ilmenite-type MgGeO3 in R-3 / r2SCAN, quasi-harmonic to first order / average linear CTE at 300 K (r2SCAN): 7.3 ×10⁻⁶ K⁻¹ / mean αL (r²SCAN, 300–1000 K): 9.2 ×10⁻⁶ K⁻¹ / Grüneisen γ (300 K, r²SCAN): 1.31 / isochoric temperature derivative of pressure at 300 K from r2SCAN: 3.92 MPa/K; vs experimental value: linear thermal expansion coefficient 7.77 10⁻⁶/K (333 K, X-ray powder diffraction)
SrCu2O2 in I4_1/amd / hybrid DFT (HSE06) / electronic dielectric constant: 4.71 / frequency of the lowest-lying optic mode at the zone centre: 68 cm^-1 / frequency of the highest optical mode at the Γ point (LO–TO splitting included): 651 cm^-1
Zn2Ge2SbAs3 in C2 / DFT (r2SCAN) / max. principal κL (300 K, BTE, r2SCAN): 16.05 W m-1 K-1
PrAlGe in I4_1md / DFT (r2SCAN) / calculated density: 5.87 g/cc / energy above the lowest-energy combination of other phases: -70 meV/atom / density of states at the Fermi level: 0.06 per eV per atom
Hf3Ge2 in P4/mbm / DFT (r2SCAN) / elastic shear modulus: 93 GPa / elastic modulus (E): 230 GPa
YMoO3 in Pnma / r2SCAN+U / Debye average elastic wave velocity (vm): 3.75 km/s / maximum speed of sound in any direction: 7.56 km/s / minimum acoustic velocity v_min over all propagation directions: 2.79 km/s / Zac (polycrystalline): 41.9 MRayl / minimum lattice thermal conductivity at 300 K (Cahill model): 1.15 W m-1 K-1
NiPtGe2 in P2_1/m / DFT (r2SCAN) / calculated E_gap: 0.0 eV
NaCaTiTaO6 in Pc / hybrid DFT (HSE06) / calculated smallest direct gap: 4.12 eV / calculated energy gap including spin-orbit interaction: 4.04 eV
LuBiO3 in R3c / Boltzmann equation in r2SCAN / Wigner coherence term as a fraction of the total lattice thermal conductivity at 300 K (r2SCAN, Boltzmann transport): 10.66 % / lattice thermal conductivity anisotropy κ_max/κ_min at 300 K (r2SCAN): 1.01 / lattice thermal conductivity along the least conductive direction at 300 K (r2SCAN): 3.46 W m-1 K-1 / mean phonon Γ/ω (r2SCAN, 300 K): 4.1 % / orientation-averaged phonon thermal conductivity at 300 K from r²SCAN Boltzmann transport calculations: 3.47 W m-1 K-1
Ba4SnSb(1 1 2) surface in I4_1/amd / DFT (r2SCAN) / surface formation energy: 0.3 J m-2
ScTi2N2 in Immm / DFT (r2SCAN) / elastic shear modulus: 133 GPa / elastic modulus (E): 321 GPa
PtVO3 in P-1 / r2SCAN+U / magnetic moment per atom: 0.0 μB per atom
AgZn2InTe4(0 0 1) surface in I-42m / DFT (r2SCAN) / surface formation energy: 0.3 J m-2
Ba3Zn2Sb4 in C2/m / r2SCAN+rVV10, harmonic / square root of the one-axis MSD of zinc atoms at 298 K calculated with the r²SCAN functional: 0.121 Å
AgZnGaS3 in Cc / DFT (r2SCAN) / calculated density: 4.50 g/cc / energy above the lowest-energy combination of other phases: 21 meV/atom / crystal binding energy relative to isolated atoms: 3.39 eV per atom
Mg2SnSiN4(1 0 2) surface in I-42m / DFT (r2SCAN) / ionization potential (IP): 5.1 eV
brannerite-type CoV2O6 / r2SCAN+U, with HSE06's ε∞ / frequency of the highest optical mode at the Γ point (LO–TO splitting included): 987 cm^-1
MgBe2Te3 in Cc, temperature: 300, mass of: Mg, mass: 65.4 / Boltzmann equation in r2SCAN, with Mg's mass set to 65.4 / wave-like tunneling fraction of the lattice thermal conductivity at 300 K from the Boltzmann transport equation in r2SCAN with the mass of one element altered: 1.14 % / Γ_4ph/Γ_total of heat-carrying phonons at 300 K (r2SCAN, BTE, mass of one element changed): 6.5 % / phonon mean free path at 50% cumulative lattice thermal conductivity at 300 K (BTE, r2SCAN, one element's mass changed): 186.2 nm / κL along a at 300 K (BTE, r2SCAN, one element's mass modified): 10.99 W m-1 K-1 / b-axis lattice thermal conductivity at 300 K (BTE, r2SCAN) with the atomic mass of one element changed: 10.34 W m-1 K-1 / lattice thermal conductivity along the c axis at 300 K (BTE, r2SCAN, one element's mass modified): 10.87 W m-1 K-1
Y2Hf2N3 in R-3m, spin-orbit: if heavy / the Boltzmann equation for a metal (r2SCAN, scaled by Ziman's formula, with PBEsol's spin-orbit correction) / phonon contribution to the electrical resistivity at 77 K (Ziman formula): 6.67 μΩ cm
SrCaO2 in P4/mmm / DFT (r2SCAN) / calculated density: 4.26 g/cc / energy above the lowest-energy combination of other phases: 55 meV/atom / crystal binding energy relative to isolated atoms: 5.43 eV per atom
CaGe in Cmcm / DFT (r2SCAN) / imaginary part of the interband dielectric function averaged over 800–2500 nm: 6.0 / mean absorption cross section per unit volume of a small sphere in water at wavelengths from 700 to 1350 nm: 6.4 μm² per μm³ / mean absorption cross section per unit volume of a small sphere in water at wavelengths from 400 to 700 nm: 9.0 μm² per μm³
Mg2InSbN4 in Pmn2_1 / hybrid DFT (HSE06) / calculated smallest direct gap: 2.29 eV / calculated density: 5.12 g/cc / energy above the lowest-energy combination of other phases: 84 meV/atom
Ba3Zn4 in Immm, spin-orbit: if heavy / DFT (r2SCAN) / electrical resistivity of a square nanowire 8 nm wide at 300 K (r2SCAN, with any SOC correction): 75.9 μΩ cm
CaAs2P in P-1 / r2SCAN+rVV10 / calculated E_gap: 0.0 eV